r2SCAN gives ScMg7 in Im-3m a volume of 23 Å³/atom. r2SCAN gives Nb2Be2Ge in P4/mbm a density of 6.98 g/cm³, an energy above competing phases of 170 meV/atom, a cohesive energy of 5.12 eV/atom and a states at Fermi level of 0.52 per eV per atom. r2SCAN+rVV10 gives monoclinic SbAs3S6 in Pc, No. 7 a net moment of 0.0 μB/atom. PBEsol predicts that CaHo3Ni4B16 in I4mm has a bulk modulus of 193 GPa. r2SCAN gives AcPtSb in F-43m a net moment of 0.0 μB/atom. r2SCAN+U gives RbBaCoF6 in F-43m (temperature: 300) a lattice thermal conductivity in its best direction at 300 K by the Boltzmann equation in r2SCAN+U of 1.82 W/(m K), a mean lattice thermal conductivity with one isotope of each element at 300 K by the Boltzmann equation in r2SCAN+U of 1.82 W/(m K), a mean width of the phonons, as a share of their frequency, in r2SCAN+U at 300 K of 3.4 %, a share of the lattice thermal conductivity that is tunnelling between modes in r2SCAN+U at 300 K of 11 %, a share of the heat-carrying phonons' scattering that is by four-phonon collisions at 300 K by the Boltzmann equation in r2SCAN+U of 26 % and a free path beyond which half of the heat is carried at 300 K by the Boltzmann equation in r2SCAN+U of 11.0 nm. r2SCAN+rVV10 gives cubic CsNbO3 in Pm-3m, No. 221 a lowest optical vibration of -369 cm⁻¹ and a highest vibration at Γ, with the longitudinal shift of 622 cm⁻¹. PBEsol gives cubic PtAsS in P2_13, No. 198 (wavelength: 633, thickness: 200) a chroma C* of 7, a share of sunlight that a flat surface absorbs of 52 %, a transmittance of daylight through a film 200 nm thick of 0.0 %, a width of the hyperbolic range of photon energy of 0.00 eV and a contrast of the reflectance between polarisations at 633 nm of 0 points. r2SCAN gives tetragonal Na5CuO2Te in P4/mmm, No. 123 an energy of formation of -1.2 eV/atom. HSE06 gives monoclinic Rb3GeS3 in C2/m, No. 12 a computed band gap of 3.1 eV. PBE predicts that hexagonal K2Ga6Ge in P6/m, No. 175 has a density of 3.12 g/cm³, an energy above competing phases of 288 meV/atom, a cohesive energy of 2.23 eV/atom and a states at Fermi level of 0.39 per eV per atom. r2SCAN+U gives rhombohedral CaSiF6 in R-3, No. 148 a density of 2.80 g/cm³. As measured, CaSiF6 (phase not stated) has a density of 2.66 g/cm³ (291 K). HSE06 gives Cs2MgH4 in Pnma a computed band gap of 4.9 eV. optB86b-vdW gives romarchite (SnO) a volume of 18 Å³/atom. In experiments on SnO (P4/nmm), the volume is 17.48 Å³/atom (diffraction). PBEsol gives hexagonal La6PtZn2 in P-62m, No. 189 a net moment of 0.0 μB/atom. r2SCAN gives orthorhombic Ca3PbSn2 in Cmcm, No. 63 a width of the clear window above the lowest plasmon of 0.00 eV, a width of the hyperbolic range of photon energy of 0.00 eV, a chroma C* of 1, a lightness L* of 74, a redness a* of 0.00 and a yellowness b* of -1.